1. Sc4Pd2Ag [R-3m]: r2SCAN+rVV10 formation energy -0.55 eV/atom
2. Ta2WSe2Te4 [P3m1]: rev-vdW-DF2 density of states within about 0.4 eV of the Fermi energy 0.579 states/eV per atom
3. Ag3GaAl2 [Pmmn]: r2SCAN meta-GGA (remark: doubtful) density of states within about 0.4 eV of the Fermi energy 0.213 states/eV per atom
4. Cs2LiRhCl6 [P-3m1]: DD-r2SCANH+SOC theoretical width of the largest electronic gap close to EF 5.473 eV, theoretical energy gap between occupied and unoccupied states 5.473 eV
5. BaIrIn2 (110) surface [Cmcm], 12.3 Å thick: r2SCAN+D3(BJ)-ATM (remark: doubtful) density of states within about 0.2 eV of the Fermi energy 0.680 states/eV per atom
6. delta′-Ti2N, vanadium incorporated on the Ti sublattice, x_V = 12.5%: BLYP density of states within about 0.4 eV of the Fermi energy 0.561 states/eV per atom
7. AgAl6 [R-3m], neutral native Al interstitial, 28-atom host supercell: r2SCAN meta-GGA maximum host-atom displacement 0.721 Å
8. CaLa2O4 [Fd-3m], S incorporated on the O sublattice, site fraction 1/32: WC theoretical width of the largest electronic gap close to EF 3.201 eV, theoretical energy gap between occupied and unoccupied states 3.201 eV
9. YNi4GaAl2 (11-20) surface [R-3m], 10.0 Å thick: DFT-LDA electron work function 4.50 eV
10. Y5AuTe4 (001) surface [I4/m], 9.1 Å thick: rMS-RPBEl electron work function 2.99 eV
11. ZrIrGa2 [Cmcm]: HSE12s theoretical band-gap energy 0.00 eV
12. W2TiVO8 [P2/m], neutral O vacancy defect (next to 2 V and 1 W), supercell size: 24 atoms, reference: pure elements: OFR2 (remark: not the ground state; doubtful: it includes the strain energy of another functional's geometry) E_form 5.76 eV
13. MoRh2Co [I4/mmm]: r2SCAN meta-GGA net magnetization 0.49 μB per atom
14. TiMoSe4 [Cm], isolated sheet, 4L: vdW-DF3-opt2 electron work function 5.88 eV
15. orthorhombic ZnSiN2, Br incorporated on the N sublattice (site 1 of 2), x_Br = 12.5%: HSE06 hybrid DFT (remark: doubtful: the cells may differ in a second way, such as a distortion that only some of them made, so their differences needn't come from the stated change) theoretical width of the largest electronic gap close to EF 1.808 eV, theoretical energy gap between occupied and unoccupied states 1.778 eV
16. cubic Laves phase LaAl2 [Fd-3m], In substituting for Al, 1 in 16: HSE06 hybrid DFT density of states within about 0.4 eV of the Fermi energy 0.462 states/eV per atom
17. Ta2VIr3Rh3Co3 [P-1]: SevenNet-l3i5 (machine-learned potential) mean atomic volume 13.9 Å3/atom
18. GeBi4Te7 [P-3m1], Ir incorporated on the Bi sublattice (site 2 of 2), site fraction 1/12: HSE06 hybrid DFT theoretical width of the largest electronic gap close to EF 0.916 eV, theoretical energy gap between occupied and unoccupied states 0.916 eV; vs observed: undoped GeBi4Te7 (P-3m1): band gap 0.22 eV (0 K, intrinsic conductivity against temperature)
19. Ta2Nb (10-10) surface [P-3m1], 16.1 Å thick: LDA (VWN) (remark: doubtful: it includes the strain energy of another functional's geometry) specific surface energy 3.01 J/m²
20. Ga2AlPAs2 [C2], Pb substituting for Al, 1 in 6: PET-MAD-S 1.6 (machine-learned potential) substitution energy 2.01 eV
21. InAl2NP2 (100) surface [I-4m2], 3.7 Å thick: DFT (PBEsol) specific surface energy 0.72 J/m²
22. Fe7Ni3, (100)-oriented film, ~13 Å thick ({110} of the parent cubic lattice), outermost Fe replaced by Mn: HSE06 hybrid DFT electron work function 4.03 eV
23. Ba2CoZnN [P4/mmm], Mg substituting for Zn, 1 in 6: r2SCAN+rVV10 density of states within about 0.4 eV of the Fermi energy 0.594 states/eV per atom
24. Ti3GaC [Cmmm], neutral Ti vacancy defect (site 3 of 3), supercell size: 30 atoms, reference: pure elements: MACE-MPA-0 (machine-learned potential) E_form 2.71 eV